DFT results

Measurements on HgBa2S5 (Pnma) find a volume of 27.67 Å³/atom (293 K, diffraction). According to optB88-vdW, HgBa₂S₅ (Pnma, No. 62) has a volume of 27.7 Å³ per atom.

Measurements on TaV2 (Fd-3m) find a = 7.16 Å (MgCu2 type, neutron diffraction). According to PBE0, C15 TaV2 (Fd-3m) has a lattice constant a of 7.076 Å.

According to DFT-HSE06, BaTe₄O₉ (C2/c, No. 15) has a calculated least direct gap of 4.50 eV.

At the r2SCANh level, ICl (P2₁/c, No. 14) shows a lattice constant a of 12.592 Å, a lattice constant b of 4.433 Å, a lattice constant c of 11.789 Å and a cell angle β of 114.79 degrees.

Experiment gives ZnS (P63mc) a bulk modulus of 76 GPa (single crystal). According to DFT-PBE, hexagonal ZnS has a bulk modulus of 69 GPa.

In the lab, CdCr2S4 (Fd-3m) shows a refractive index of 3.57 (polycrystal, at 633 nm, hot-pressed). According to r2SCAN with independent particles and HSE06's gap, at long wavelengths, spinel CdCr2S4 (Fd-3m) (on the r2SCAN structure) has a refractive index of 2.74 and a birefringence of 0.000.

At the rVV10 level, permingeatite (Cu₃SbSe₄) shows a bulk modulus of 59 GPa.

As measured, MgLa (Pm-3m) has a volume of 31.17 Å³/atom (diffraction). According to r2SCANh, B2 MgLa (Pm3̄m, No. 221) has a volume of 31.6 Å³ per atom.

When TaLiO3 (R3c) is measured, a = 5.151, c = 13.775 Å (synchrotron powder X-ray diffraction). At the DFT-r2SCAN level, LiNbO3-type TaLiO₃ shows a lattice constant a of 5.137 Å and a lattice constant c of 13.801 Å.

According to PBEsol+U, on the crystal relaxed again in that, beta-MnS (F4̄3m, No. 216) has a highest phonon at Γ with LO-TO splitting of 338 cm⁻¹ and a LO phonon at Γ of 338 cm⁻¹.

When CuCl2 (C2/m) is measured, the volume is 21.92 Å³/atom (diffraction). At the revPBE+D3 level, tolbachite (CuCl₂) shows a volume of 20.9 Å³ per atom.

According to B3LYP, AlInP₂ (I4̄2d, No. 122) has a formation energy of -0.67 eV per atom.

When LiBr (Fm-3m) is measured, the bulk modulus is 23.52 GPa (NaCl structure, ultrasonic). At the r2SCAN, Reuss's bound at 300 K level, rock salt LiBr shows a bulk modulus of 23 GPa.

According to HSEsol, HgCl (I4/mmm, No. 139) (remark: the highest of several in any direction) has a LO phonon at Γ of 297 cm⁻¹.

According to PBE0, TaGa₃Ca₃Si₂O₁₄ (P321, No. 150) has a formation energy of -2.78 eV per atom.

In experiments on SnZnCu2Se4 (I-4), the formation enthalpy is -391.91 kJ/mol (298 K, calorimetry from elements). At the HSEsol level, stannite SnZnCu₂Se₄ shows a formation energy of -0.52 eV per atom.